Simulation summary

| Compound | Space group | System | Theory | Calculated bandgap energy [eV] | experiment |
|---|---|---|---|---|---|
| tetradymite (Bi2Te2S) | - | [11-20]–[0001] shear strain: +3.6% | hybrid DFT (HSE06) | 0.73 | unstrained Bi2Te2S (R-3m): band gap 0.22 eV (polycrystal, from the Seebeck coefficient against temperature) |
| Rb4Au4Se2TeS | No. 44 | under 2 GPa pressure | r²SCAN0 | 3.47 | - |
| Cu2GaAlSe4 | I-4 | on the lattice of Cu2GaAlS4 | hybrid DFT (HSE06) | 2.55 | unstrained CuAl0.5Ga0.5Se2 (alloy): band gap 2.21 eV (single crystal, 10 K, from A exciton series, wavelength-modulated reflectivity) |
| Zr2RuIn | No. 123 | - | mBEEF | 0.00 | - |
| TiNbP2 | No. 164 | - | DFT (LDA) | 0.00 | - |
| Mg2Pd3Sb | No. 164 | (0001) in-plane biaxial strain of +1.2% | OFR2 | 0.00 | - |
| CsRb3Ca4As2Sb2 | No. 107 | - | DFT (r2SCAN) | 1.96 | - |
| Pt4GeSi | P4/mmm | - | HISS | 0.00 | - |
| CdI2-type HfS2 | - | [1-100]–[11-20] shear strain: +2.4% | HSE06+D3(BJ) | 1.79 | unstrained HfS2 (P-3m1): band gap 1.9 eV |
| Ni7Ge | No. 225 | (001) in-plane biaxial strain of +2.4% | DFT (r2SCAN) | 0.00 | - |
| K3F2Br | No. 71 | [100] axis strained uniaxially by +3% | DD-r²SCANH | 8.43 | - |
| Sc2In2AlN5 | No. 166 | under 1.5 GPa pressure | hybrid DFT (HSE06) | 2.58 | - |